Calculated properties

Crystal & Space group & Case & expt. & Method & Remark & Computed VBM–CBM gap [eV] \\
\hline
Bi3O7Pb & C2221 & - & - & GGA-PBEsol & - & 0.00 \\
In3La2S6Y & C2/m & +2.25% biaxial strain in the (010) plane & - & HSE12 & - & 2.24 \\
trigonal Bi2Ge2Te5 & - & - & - & PBE0@PBE & - & 1.56 \\
As2B5N3 & Cm & -1% biaxial strain in the (001) plane & - & GFN1-xTB (tight binding) & - & 1.55 \\
ScAl2Ga6 & P6/mmm & - & - & vdW-DF3-opt2 & - & 0.00 \\
ordered TiRhAs0.25P0.75 & P-43m & - & - & GGA-PBEsol & - & 0.79 \\
PdSnTi6 & P-3 & - & - & GGA-PBEsol & - & 0.00 \\
C14H14Br2N2OZn & P-1 & - & - & evGW0@r2SCAN & - & 4.29 \\
C8H9FN2O3 & P-1 & - & - & HSE03+SOC & - & 3.97 \\
HfMoO9Ti & P4mm & - & - & HSE06 hybrid DFT & doubtful: it relaxed to a cell whose proportions differ from the given one's by over 8% & 0.00 \\
Co4Ni3Pt3 & P3m1 & - & - & HSE06 hybrid DFT & doubtful: the cell isn't fully relaxed & 0.00 \\
BaCd3O4 & Cmmm & - & - & OFR2 & - & 0.00 \\
Ga2Se2Te & I41md & +1.5% biaxial strain in the (001) plane & - & HSE06 hybrid DFT & - & 2.64 \\
Hf2S5SeSn & P3m1 & +1.5% biaxial strain in the (0001) plane & - & DFT-LDA & - & 0.51 \\
V4WC4P & R-3m & - & - & mBEEF & - & 0.00 \\
Ga4ScV2 & I4/mmm & - & - & vdW-DF-cx & - & 0.00 \\
As2NiW & P63/mmc & - & - & GGA-PBEsol & - & 0.00 \\
CaCdO8Ti4 & Amm2 & on the lattice of CaMgTi4O8 & - & BEEF-vdW & - & 0.00 \\
Ba2IrO4 & I4/mmm & - & Ba2IrO4 (I4/mmm): band gap = 0.11 eV (film, 295 K, optical absorption edge) & HISS+SOC & - & 0.00 \\
Ti3GaN2 & P63/mmc & at 5 GPa & - & GGA-PBEsol & - & 0.00 \\
AsCuPbS4 & I-4 & I-4 order with 100% unlike pairs & - & HSE06 hybrid DFT & - & 2.15 \\
As2La2O2TiZn & P-4m2 & +1.5% uniaxial strain along [100], other dimensions held & - & r2SCAN meta-GGA & - & 0.00 \\
rock-salt BaS & - & +2.4% biaxial strain in the (111) plane & unstrained BaS (rock salt, Fm-3m): band gap = 3.78 eV (indirect) & TASK & - & 3.54 \\
VMnFeGa & P4222 & - & - & GGA-PBEsol & - & 0.00 \\
ordered MgSn0.75Ge0.25N2 & P1 & - & - & TPSSh & - & 2.17 \\
Mo3S2Se2Te2 & Cm & at 3 GPa & - & r2SCAN+SOC & - & 0.61 \\
ordered PbS0.25Te0.75 & P4/mmm & +2% uniaxial strain along [001] & - & GGA-PBEsol & doubtful: the gap is so narrow that the bands may be crossed or inverted & 0.07 \\
ordered Ti4Sn0.5Ge0.5N2O & Imm2 & -2.4% biaxial strain in the (001) plane & - & HSE06 hybrid DFT & - & 0.00 \\
L1₂-ordered AgPt3 & - & +2.25% uniaxial strain along [111], other dimensions held & - & HSE06 hybrid DFT & - & 0.00 \\
ordered Zn0.5Hg0.5S0.25Se0.75 & P3m1 & +0.8% biaxial strain in the (0001) plane & - & B3PW91 & - & 1.11 \\
GaInPAs & P2221 & - & - & GW (G₀W₀@r2SCAN) & - & 1.21 \\
Ca3O9SrTa2 & P-3m1 & - & - & HSEsol & - & 4.52 \\